* Zr3Zn4In2 in C2/m: DFT (r2SCAN) DOS at the Fermi level 0.42 per eV per atom
* monoclinic CuBiKBr6 in C2: r2SCAN+U+rVV10 first-neighbor distance r(Cu–Br) 2.45 Å, first-neighbor distance r(Bi–Br) 2.77 Å, first-neighbor distance r(K–Br) 3.23 Å
* orthorhombic CoLaGe3 in Cmmm: DFT (r2SCAN) site-projected magnetic moment of Co 0.61 μB
* tetragonal Mg5Sc4Y in P4/mmm: DFT (r2SCAN) Y 4d projected DOS at the Fermi level (states/eV per Y atom) 1.32, Sc 3d projected DOS at the Fermi level (states/eV per Sc atom) 1.39
* monoclinic Pu2LaI6 in C2/m: r2SCAN+rVV10 mean atomic volume 39.2 Å^3/atom
* trigonal VNaTeO6 in P-31c: DFT (r2SCAN) first-neighbor distance r(V–O) 1.88 Å, first-neighbor distance r(Te–O) 1.93 Å, first-neighbor distance r(Na–O) 2.45 Å
* monoclinic Sc4GeAsSe2 in P2/m: DFT (r2SCAN) (remark: metallic, and in good metals electrons carry most of the heat) B/G ratio 1.48, v_l 5.76 km/s, transverse acoustic velocity 3.44 km/s, v_m 3.80 km/s, T_Debye 413 K, κ_ph,min 0.93 W/mK
* ScPd3In2 in P4/mmm: DFT (r2SCAN) bare plasma frequency ω_pl 5.75 eV, RMS Fermi velocity 7.26 ×10⁵ m/s, resistivity–mean free path product (ρλ) 11.2 ×10⁻¹⁶ Ω m², lowest Drude plasma frequency 5.11 eV, maximum plasma frequency 6.04 eV, resistivity–mean free path product along the best axis 10.9 ×10⁻¹⁶ Ω m²
* Hf4Fe3Rh in Pmmm: DFT (r2SCAN) 11 component of the elastic stiffness tensor in Voigt notation 289 GPa, 12 component of the elastic stiffness tensor in Voigt notation 105 GPa, 13 component of the elastic stiffness tensor in Voigt notation 101 GPa, 22 component of the elastic stiffness tensor in Voigt notation 259 GPa, 23 component of the elastic stiffness tensor in Voigt notation 133 GPa, 33 component of the elastic stiffness tensor in Voigt notation 255 GPa
* triclinic LiNaB2N2H10 in P-1: hybrid DFT (HSE06) calculated energy gap 5.53 eV
* RhSb2 in P21/c: r2SCAN shifted to the HSE06 gap with spin–orbit coupling calculated offset of the absorption onset above the band gap 0.52 eV, direct-transition absorption onset at α = 10 × 10⁴ cm⁻¹ 0.93 eV, α at 589 nm (direct transitions only) 45 per μm, photovoltaic efficiency limit of a 0.5 μm film from direct optical transitions 0.3 %
* monoclinic Ag3GeBr2F6 in C2/m: DFT (r2SCAN) first-neighbor distance r(Ge–F) 1.79 Å, first-neighbor distance r(Ag–F) 2.47 Å, first-neighbor distance r(Ag–Br) 2.58 Å
* tetragonal Ni3Ti2Mg in P4/mmm: DFT (r2SCAN) bare plasma frequency ω_pl 3.97 eV, RMS Fermi velocity 3.08 ×10⁵ m/s, resistivity–mean free path product (ρλ) 11.1 ×10⁻¹⁶ Ω m², lowest Drude plasma frequency 3.95 eV, maximum plasma frequency 3.98 eV, resistivity–mean free path product along the best axis 10.9 ×10⁻¹⁶ Ω m²
* rhombohedral ordered Hf0.75Ti0.25Al2 in R3m: DFT (r2SCAN) CIELAB lightness L* 82, colour parameter a* 0.00, b* value 1, CIELAB chroma 1
* pyrochlore Ti2Ho2O7: DFT (r2SCAN) shear modulus 114 GPa, Young's modulus E 289 GPa, Poisson ratio (ν) 0.27, density ρ 7.03 g/cm^3, bulk modulus B 210 GPa, universal anisotropy index A^U 0.02 [observed: density = 6940 kg/m³, bulk modulus = 193.5 GPa (single crystal, resonant ultrasound spectroscopy)]
* tetragonal HgIr2Lu3 in P4/mmm: DFT (r2SCAN) heat of formation -0.87 eV per atom
* α-CrPO4: r2SCAN+U spacing between the uppermost valence band and the next one of like spin 0.00 eV
* BaMgAl in Pnma: DFT (r2SCAN) wavelength of the dip in R(λ) 580 nm, R_min at the reflectivity dip 52 %
* hexagonal Al5Sr in P6/mmm: DFT (r2SCAN) bare Drude plasma energy 6.48 eV, lowest principal unscreened plasma frequency 5.89 eV, lowest plasmon energy 13.11 eV, quasi-static Q_LSPR (−ε_1/ε_2) at 633 nm 0.45, solar absorptance of an opaque sample 26 %, luminous transmittance of a 10 nm thick film 13 %
* orthorhombic MnSrBaS3 in Cmcm: r2SCAN+rVV10 mean atomic volume 26.7 Å^3/atom
* monoclinic Sn3PtLa2 in Cm: DFT (r2SCAN) 46 component of the elastic stiffness tensor in Voigt notation -15.0 GPa
* Ti5S4 in I4/m: DFT (r2SCAN) 11 component of the elastic stiffness tensor in Voigt notation 135 GPa, 12 component of the elastic stiffness tensor in Voigt notation 112 GPa, 13 component of the elastic stiffness tensor in Voigt notation 56.4 GPa, 33 component of the elastic stiffness tensor in Voigt notation 199 GPa, 44 component of the elastic stiffness tensor in Voigt notation 68.9 GPa, 66 component of the elastic stiffness tensor in Voigt notation 41.8 GPa
* orthorhombic Ga2ZnPt2PdZr3 in Amm2: DFT (r2SCAN) absorptive part of the interband relative permittivity at 0.5 eV 21, absorptive part of the interband relative permittivity at 0.75 eV 25, absorptive part of the interband relative permittivity at 1 eV 26, absorptive part of the interband relative permittivity at 1.25 eV 23, absorptive part of the interband relative permittivity at 1.5 eV 23, absorptive part of the interband relative permittivity at 2 eV 29
* monoclinic Pd2Co2Ti3As4 in Pm: DFT (r2SCAN) net spin moment 0.13 μ_B/atom
* rhombohedral NbHf4C5 in R-3m: DFT (r2SCAN) shear modulus 204 GPa, Young's modulus E 484 GPa, Poisson ratio (ν) 0.19, density ρ 11.8 g/cm^3, bulk modulus B 259 GPa, universal anisotropy index A^U 0.02
* In2S3 in C2/m: DFT (r2SCAN) bulk modulus K 61 GPa [observed: In2S3 (I41/amd): bulk modulus = 57 GPa (powder, 300 K, synchrotron X-ray diffraction in a diamond anvil cell)]
* tetragonal Sn2PdRh2 in P4/mbm: hybrid DFT (HSE06) calculated energy gap 0.00 eV
* Y3SnSe6 in Cmc21: r2SCAN+rVV10 heat of formation -1.69 eV per atom
* rhombohedral Ir3Cu3S8 in R-3m, 193Ir Mössbauer spectrum: DFT (r2SCAN) Ir Mössbauer isomer shift with respect to iridium metal -0.34 mm/s
* orthorhombic BeCdS2 in Pmc21: DFT (r2SCAN) shear modulus 32.1 GPa, Young's modulus E 84.3 GPa, Poisson ratio (ν) 0.31, density ρ 4.00 g/cm^3, bulk modulus B 73.9 GPa, universal anisotropy index A^U 0.31
* rhombohedral MgSrPH in R-3m: hybrid DFT (HSE06) calculated direct band gap 2.91 eV, calculated band gap including spin-orbit coupling 2.30 eV
* monoclinic Sn4Se3S2 in C2/m: r2SCAN+rVV10 CIELAB lightness L* 73, colour parameter a* -4, b* value -6, CIELAB chroma 8